Simulation summary

As measured, MgO (Fm-3m) has a bulk modulus of 160.3 GPa (periclase). At the rVV10 level, MgO shows a bulk modulus B of 153 GPa.

As measured, Co2SiO4 (Pnma) has a bulk modulus of 148.2 GPa (olivine, single crystal, 298 K, adiabatic, Hill average of single-crystal constants, resonance). According to PBE+U, Co2SiO4 (Pnma) has a bulk modulus B of 129 GPa.

When SrF2 (Fm-3m) is measured, the bulk modulus is 67 GPa. At the r²SCAN level, cubic SrF₂ shows a bulk modulus B of 75 GPa.

Measurements on CeRhAs (Pnma) find a bulk modulus of 70 GPa (250 K, synchrotron powder XRD in a diamond anvil cell to 2.5 GPa). At the r²SCAN+D4 level, CeRhAs (Pnma) shows a bulk modulus B of 107 GPa.